Calculated properties

Calculations on monoclinic MgCd2ZnSe4 (Cm) with vdW-DF-C09 yield an average volume per atom of 26.7 Å³/atom.

Calculations on monoclinic Sn3SiO8 (C2) with rigid-ion Morse (force field) yield an average volume per atom of 12.4 Å³/atom.

With DFT-PBE, we obtain for rhombohedral Pb5Se2Te3 (R3m) an average volume per atom of 43.5 Å³/atom.

With MACE-MPA-0 (machine-learned potential), we obtain for WGeSi (Cm) (+3% uniaxial strain along [010]) an average volume per atom of 14.7 Å³/atom.

With DFT-r2SCAN, we obtain for trigonal Ru2PtAg (P3m1) (+3% (0001) biaxial strain) an average volume per atom of 15.4 Å³/atom.

With DFT-PBE, we obtain for orthorhombic BeZn2S2Te (Imm2) an average volume per atom of 21.0 Å³/atom.

Calculations on orthorhombic AgGaSeS (I2_12_12_1) with DFT-PBEsol yield an average volume per atom of 22.7 Å³/atom.

With DFT-PBEsol, we obtain for Pb3C2Ge (Imm2) an average volume per atom of 22.1 Å³/atom.

Measurements on LaNi5 (P6/mmm) find a volume of 14.42 Å³/atom (diffraction). With RPBE, we obtain for CaCu5-type LaNi5 (P6/mmm) an average volume per atom of 14.6 Å³/atom.

As measured, unstrained CuCl (F-43m) has a volume of 19.90 Å³/atom (diffraction). With PBE+D3(BJ), we obtain for zinc-blende CuCl (F-43m) (+1.5% (110) biaxial strain) an average volume per atom of 19.3 Å³/atom.

Calculations on monoclinic MgZnO2 (Cm) (56% unlike-species pairs, Cm ordering) with DFT-PBEsol yield an average volume per atom of 11.9 Å³/atom.

Calculations on GaAl2PAs2 (P3m1) (at 2 GPa) with GFN1-xTB (tight binding) yield an average volume per atom of 21.5 Å³/atom.

Calculations on rhombohedral SrHfO3 (R3m) with DFT-PBE yield an average volume per atom of 14.3 Å³/atom.

Experiment gives unstrained LaTaO4 (Cmc21) a volume of 13.70 Å³/atom (diffraction). With DFT-PBEsol, we obtain for tetragonal LaTaO4 (I-4m2) (uniaxial strain ε = +1% along [110]) an average volume per atom of 16.0 Å³/atom.

With SevenNet-l3i5+D3(BJ) (machine-learned potential), we obtain for monoclinic In2GaN3 (Cm) an average volume per atom of 14.3 Å³/atom.

Calculations on trigonal NbW2Mo3C6 (P3m1) (uniaxial strain ε = +1.5% along [11-20]) with DFT-r2SCAN yield an average volume per atom of 10.7 Å³/atom.